Computed values

At the optB88-vdW level, the (11-20) surface of CSi3 in P3m1 (6.8 Å film) shows a calculated band gap of 0.2 eV.
At the DFT-LDA level, Sc2AlGaO6 in R3 shows a calculated band gap of 4.8 eV.
Measurements on HInO2 (Pmn21) find an optical gap of 3.7 eV (at an unstated temperature, by diffuse reflectance, on a powder). At the PBE0@PBE level, the (100) surface plane of orthorhombic HInO2 in Pmn2_1 (8.3 Å thick) shows a calculated band gap of 3.8 eV.
At the PBE+D3(BJ) level, trigonal Hf3ZrP4I4 in P3m1 shows a calculated band gap of 1.5 eV.
According to r²SCAN0, triclinic ScGaAl6N8 in P1 has a calculated band gap of 6.1 eV.
When ZrO2 (P21/c) is measured, the band gap is 5.5 eV. According to HSE06@PBE, monoclinic ZrO2 in P21/c has a calculated band gap of 5.6 eV.
According to revPBE, the (010) surface of SnGeS2 in Cm (5.9 Å film) has a calculated band gap of 0.5 eV.
At the WC level, the (001) surface plane of MnP-type MoAs (12.8 Å thick) shows a calculated band gap of 0.0 eV.
At the HSE06 hybrid DFT level, monoclinic TiGeN2O in Cc shows a calculated band gap of 4.0 eV.
At the HSE06@PBE level, monoclinic SnGe7Se5TeS2 in Pm shows a calculated band gap of 1.1 eV.
According to TPSS, monoclinic Al4P2NAs in Pm has a calculated band gap of 0.0 eV.
At the r2SCAN meta-GGA level, the (11-20) surface plane of L11 CuNi (6.2 Å thick) shows a calculated band gap of 0.0 eV.
At the PBE0@PBE level, the (11-20) surface plane of trigonal MgZn2S2Se in P3m1 (3.9 Å thick) shows a calculated band gap of 4.6 eV.
Experimentally, CuPd (Pm-3m) has a band gap of 0 eV (metallic, no gap). At the DFT (PBE) level, L10 CuPd in P4/mmm shows a calculated band gap of 0.0 eV.
Measurements on bulk In3PAs2 (alloy, F-43m) find a band gap of 0.7 eV (0 K, transmission edge and photoluminescence). According to TPSS, the (110) surface plane of orthorhombic In3PAs2 in C222_1 (5.7 Å thick) has a calculated band gap of 1.3 eV.
As measured, AlGa2N3 (alloy, P63mc) has a band gap of 4.09 eV (film, photoluminescence peak). At the HSE06@PBE level, orthorhombic AlGa2N3 in Fmm2 shows a calculated band gap of 2.1 eV.
According to RPBE, the (111) surface plane of cubic Li3As in Pm-3m (11.4 Å thick) has a calculated band gap of 0.0 eV.
In experiments on bulk LaNbO4 (monoclinic fergusonite, C2/c), the band gap is 4.35 eV (powder, UV-vis diffuse reflectance). According to r2SCAN meta-GGA, the (001) surface of LaNbO4 in I41/a (5.9 Å film) has a calculated band gap of 4.7 eV.
At the DFT (PBEsol) level, the (001) surface plane of cubic MoOSe in P2_13 (11.1 Å thick) (remark: doubtful: the cells may differ in a second way, such as a distortion that only some of them made, so their differences needn't come from the stated change) shows a calculated band gap of 0.0 eV.
In the lab, BN (P-6m2) shows an optical gap of 5.83 eV (film, 1 layer, UV-vis absorption). At the HSE06@PBE level, a sheet of BN in P-6m2 (4 layers) shows a calculated band gap of 5.7 eV.
Experiment gives bulk Rh2O3 (I, R-3c) a band gap of 1.4 eV. At the HSE06 hybrid DFT level, the (0001) surface plane of corundum-type Rh2O3 (7.0 Å thick) shows a calculated band gap of 1.7 eV.
At the optB88-vdW level, the (010) surface plane of monoclinic Sc3InN4 in C2/m (6.5 Å thick) shows a calculated band gap of 1.0 eV.
According to HSE06 hybrid DFT, a sheet of Pb3SnO4 in Pm (2 layers) has a calculated band gap of 2.4 eV.
In the lab, ZnIn2S4 (R3m) shows an optical gap of 2.99 eV (from a fit that assumes a direct allowed transition, at 91 K, by optical absorption, on a single crystal). At the PBE+D3 level, a sheet of rhombohedral ZnIn2S4 in R3m (1 layer) shows a calculated band gap of 0.0 eV.